## Re1 Si1 Zr1 (P-62m)
DFT-r2SCAN results
cell volume per atom: 16 Å³ per atom

## Cu4 Sn4 Tb3 (Immm)
DFT-r2SCAN results
cell volume per atom: 21 Å³ per atom

## Mg1 Mn2 O8 P2 (C2)
r2SCAN+U results
cell volume per atom: 12 Å³ per atom

## CeRh2As2 (P4/nmm)
DFT-r2SCAN results
cell volume per atom: 18 Å³ per atom

## Ga2 Ra1 S6 Si1 (P1)
DFT-r2SCAN results
cell volume per atom: 24 Å³ per atom

## As2 Ba1 Mg2 (Pnma)
r2SCAN+rVV10 results
cell volume per atom: 26 Å³ per atom

## GaSnF5 (C2/c)
DFT-r2SCAN results
cell volume per atom: 14 Å³ per atom

## At1 La3 O7 (Cmcm)
DFT-r2SCAN results
cell volume per atom: 16 Å³ per atom

## Nb4 Pd1 S8 (P63/mmc)
DFT-r2SCAN results
cell volume per atom: 18 Å³ per atom

## Mo1 Nb1 W2 (Fm-3m)
DFT-r2SCAN results
cell volume per atom: 16 Å³ per atom

## Sc2 Te3 (C2/c)
r2SCAN+rVV10 results
cell volume per atom: 30 Å³ per atom
experimental value: Sc2 Te3 (Fddd): volume 29.41 Å³/atom (298 K, diffraction)

## Sc3RuC3 (Cmcm)
DFT-r2SCAN results
cell volume per atom: 14 Å³ per atom

## Mg1 Pd6 Te2 (P-62m)
DFT-r2SCAN results
cell volume per atom: 17 Å³ per atom

## CuBe2Cl6 (C2/c)
r2SCAN+U+rVV10 results
cell volume per atom: 22 Å³ per atom

## Sc4RhPdGa2 (R-3m)
DFT-r2SCAN results
cell volume per atom: 18 Å³ per atom

## Cd1 Cl5 Hg1 Tl1 (C2/c)
r2SCAN+rVV10 results
cell volume per atom: 28 Å³ per atom